Calculated properties

PbSi₅Ge₆ in P3m1, trigonal, +1.5% uniaxial strain along [0001] by PBE => volume 23.7 Å^3/atom
KLiTa₂O₆ in R32, rhombohedral, at 8 GPa by SevenNet-0 (machine-learned potential) => volume 11.7 Å^3/atom
LaBiSc₂O₆ in I-42m, tetragonal by PBE => volume 13.4 Å^3/atom
VNbSi₂ in Pmmm, orthorhombic by PBEsol => DOS within ~0.2 eV of E_F 0.644 states/eV per atom, average Fermi velocity 4.922 10⁵ m/s
Al4SbAs3 in Amm2 by PBE0@PBE => calculated band gap E_g 2.02 eV
Ba2TiSnO6 in Pmm2, +2% biaxial strain in the (001) plane by PBE => volume 14.3 Å^3/atom
cubic PbHfO₃ in Pm-3m, cubic, started as Pmmm by rSCAN => calculated minimum vertical band gap 2.917 eV [experiment: PbHfO3 (perovskite, Pbam): band gap 3.4 eV (optical measurement)]
TaWAs₂ in Pmm2, orthorhombic by PBEsol => volume 16.5 Å^3/atom
NaNbOH₃ in P-1, triclinic by PBE => ΔE_f -0.59 eV per atom
SnGe2SiO8 in C2/m, +1% biaxial strain in the (001) plane, other dimensions held by PBEsol => electron band mass 0.24 m_e
Al₂InGaO₆ in R3, rhombohedral by PBE => hole effective mass (harmonic mean over directions) 1.771 m_e
In₂GaP₂As in P3m1, trigonal by r2SCAN => bulk elastic modulus 69 GPa